Calculated properties

Crystal & Space group & Case & Functional & Computed band gap [eV] & measured \\
\hline
γ-titanium monohydride & P4$_{2}$/mmc, #131 & at 10 GPa & MS2 & 0.0 & - \\
rhombohedral dibismuth triselenide & R$\bar{3}$m, #166 & +1.6% biaxial strain in the (0001) plane, other dimensions held & HSE06@PBE & 0.5 & unstrained Bi2Se3 (quintuple-layer structure, R-3m): band gap 0.3 eV (ARPES) \\
hexagonal In$_{2}$PBr & P$\bar{6}$m2, #187 & on the lattice of In2PCl & rev-vdW-DF2 & 0.5 & - \\
MoRu2Al & Fm-3m & at 3 GPa & revPBE & 0.0 & - \\
zinc-blende ZnS & F$\bar{4}$3m, #216 & +3% biaxial strain in the (001) plane & GW (G0W0@PBE) & 2.9 & unstrained ZnS (β, F-43m): band gap 3.54 eV (300 K) \\
cubic InAuCs$_{2}$Br$_{6}$ & Fm$\bar{3}$m, #225 & at 1.5 GPa & HSE06 & 0.0 & - \\
hexagonal WO3 & P6/mmm & +1% uniaxial strain along [11-20], other dimensions held & HSE06@PBE & 2.2 & WO3 (hexagonal, P6/mmm): optical gap 3.17 eV (nanostructure, hydrothermal nanosheet film grown with 20% ethanol, UV-Vis Tauc plot) \\
YCl3 & P63/m & at 1 GPa & rSCAN & 4.6 & - \\
CuGeO2 & P4/nmm & - & HSE06 & 0.0 & - \\
trigonal Pb3 S1 Se1 Te1 & P3m1 & - & HSE06@PBE & 0.6 & - \\
orthorhombic GaSBr & Pmmn, #59 & - & PBE+D3(BJ) & 1.4 & - \\
monoclinic AgAsO$_{3}$ & C2/c, #15 & +5.4% shear strain between [100] and [010] & PBE0@PBE & 3.0 & - \\
MgCdSe2 & I-42d & - & HSE06@PBE & 2.4 & - \\
monoclinic Al$_{3}$Ga$_{4}$ScN$_{8}$ & Pm, #6 & -3% uniaxial strain along [100], other dimensions held & mBJ & 3.8 & - \\
tetragonal HfAl$_{2}$BaO$_{6}$ & P4/mmm, #123 & - & HSE06 & 3.5 & - \\
monoclinic Ni$_{2}$CoMg$_{6}$ & P2, #3 & - & LDA & 0.0 & - \\